Task: estimate the PBEsol result for LaSF [P4/nmm] (-0.5% biaxial strain in the (001) plane) (remark: without LO-TO splitting).
Answer: highest Γ-point phonon frequency 335 cm⁻¹

Task: estimate the PBEsol result for LaCoIn6 [#123] (remark: without LO-TO splitting).
Answer: highest Γ-point phonon frequency 200 cm⁻¹

Task: estimate the MACE-MPA-0 (machine-learned potential) result for MoNi2Cu [#139] (remark: without LO-TO splitting).
Answer: highest Γ-point phonon frequency 253 cm⁻¹

Task: estimate the PET-MAD-S 1.6 (machine-learned potential) result for Sn4Te5S [#12] (remark: doubtful: it relaxed to a cell whose proportions differ from the given one's by over 8%; without LO-TO splitting).
Answer: highest Γ-point phonon frequency 166 cm⁻¹

Q: What does r²SCAN give for NbAs [#109] (remark: without LO-TO splitting)?
A: The highest Γ-point phonon frequency is 268 cm⁻¹.
As measured, it has a highest zone-centre phonon of 268.2 cm⁻¹ (non-centrosymmetric body-centred tetragonal (NbAs type), single crystal, 300 K, polarized micro-Raman).

Q: What does PBEsol give for Ta4OsFe3 [#123] (remark: without LO-TO splitting)?
A: The highest Γ-point phonon frequency is 213 cm⁻¹.

Task: estimate the PBEsol0 result for AgNa2Cl3 [#164] (remark: without LO-TO splitting).
Answer: highest Γ-point phonon frequency 239 cm⁻¹

Q: What does PET-OMat-S (machine-learned potential) give for Ti4V2Ge5 [Ibam] (remark: without LO-TO splitting)?
A: The highest Γ-point phonon frequency is 343 cm⁻¹.

Q: What does MACE-MPA-0 (machine-learned potential) give for Cd3Y4Fe2 [#10] (remark: without LO-TO splitting)?
A: The highest Γ-point phonon frequency is 258 cm⁻¹.

Q: What does PBEsol give for Ti2Co3Zn [#166] (remark: without LO-TO splitting)?
A: The highest Γ-point phonon frequency is 418 cm⁻¹.

Task: estimate the PBEsol result for Lu2ScO2 [#139] (remark: without LO-TO splitting).
Answer: highest Γ-point phonon frequency 577 cm⁻¹

Task: estimate the PBEsol result for RbGeBi [#186] (remark: without LO-TO splitting).
Answer: highest Γ-point phonon frequency 189 cm⁻¹

Task: estimate the PBEsol result for Ti3Mo2Al [P4/mmm] (remark: without LO-TO splitting).
Answer: highest Γ-point phonon frequency 317 cm⁻¹

Task: estimate the PET-OMat-S (machine-learned potential) result for ZnCd3STe3 [#156] (remark: without LO-TO splitting).
Answer: highest Γ-point phonon frequency 261 cm⁻¹

Task: estimate the PET-OMAD-S (machine-learned potential) result for Ta5V3 [#123] (remark: without LO-TO splitting).
Answer: highest Γ-point phonon frequency 234 cm⁻¹

Q: What does GFN1-xTB (tight binding) give for GaAl4As5 [#119] (remark: without LO-TO splitting)?
A: The highest Γ-point phonon frequency is 369 cm⁻¹.

Task: estimate the r2SCAN+D3(BJ) result for C6H14O5 [#5] (at 1.5 GPa) (remark: without LO-TO splitting).
Answer: highest Γ-point phonon frequency 3362 cm⁻¹

Q: What does PBEsol give for InF3 [R-3c] (+0.75% biaxial strain in the (0001) plane) (remark: without LO-TO splitting)?
A: The highest Γ-point phonon frequency is 583 cm⁻¹.

Task: estimate the PBEsol result for CsLi2Cl3 [#115] (remark: without LO-TO splitting).
Answer: highest Γ-point phonon frequency 389 cm⁻¹

Task: estimate the PET-OMat-S (machine-learned potential) result for Ta5W4 [I4/mmm] (remark: without LO-TO splitting).
Answer: highest Γ-point phonon frequency 180 cm⁻¹

Task: estimate the PET-OMAD-S (machine-learned potential) result for RuCuZn2 [#166] (remark: without LO-TO splitting).
Answer: highest Γ-point phonon frequency 253 cm⁻¹

Task: estimate the PET-MAD-S 1.6 (machine-learned potential) result for hexagonal diamond (C) (remark: without LO-TO splitting).
Answer: highest Γ-point phonon frequency 1268 cm⁻¹
When C (diamond, Fd-3m) is measured, the highest zone-centre phonon is 1332 cm⁻¹ (single crystal, Raman).

Q: What does r²SCAN give for CdZrN2 [I41/amd] (remark: without LO-TO splitting)?
A: The highest Γ-point phonon frequency is 517 cm⁻¹.

Q: What does PET-OMAD-S+D3(BJ) (machine-learned potential) give for C54H58Sn2 [#2] (remark: without LO-TO splitting)?
A: The highest Γ-point phonon frequency is 3111 cm⁻¹.

Q: What does PET-MAD-S 1.6 (machine-learned potential) give for trigonal Te [P3121] (remark: doubtful: it relaxed to a cell whose proportions differ from the given one's by over 8%; without LO-TO splitting)?
A: The highest Γ-point phonon frequency is 138 cm⁻¹.
Experiment gives it a highest zone-centre phonon of 142 cm⁻¹ (Raman).

Task: estimate the PBEsol result for CrRu8 [I4/mmm] (remark: without LO-TO splitting).
Answer: highest Γ-point phonon frequency 242 cm⁻¹

Q: What does PBEsol give for SnAl2O4 [#63] (remark: without LO-TO splitting)?
A: The highest Γ-point phonon frequency is 675 cm⁻¹.

Q: What does MACE-MPA-0 (machine-learned potential) give for MnFePtNi5 [#38] (remark: without LO-TO splitting)?
A: The highest Γ-point phonon frequency is 269 cm⁻¹.

Task: estimate the MACE-MPA-0 (machine-learned potential) result for Hf7SiC2N2 [Pmm2] (remark: without LO-TO splitting).
Answer: highest Γ-point phonon frequency 504 cm⁻¹

Task: estimate the r2SCAN+D3(BJ) result for C10Br8N2 [P21/c] (at 1 GPa) (remark: without LO-TO splitting).
Answer: highest Γ-point phonon frequency 2151 cm⁻¹

Q: What does MACE-MPA-0 (machine-learned potential) give for La2RhIn4Si2 [#139] (remark: without LO-TO splitting)?
A: The highest Γ-point phonon frequency is 229 cm⁻¹.

Task: estimate the PBEsol result for TiSi3C4 [#38] (remark: without LO-TO splitting).
Answer: highest Γ-point phonon frequency 804 cm⁻¹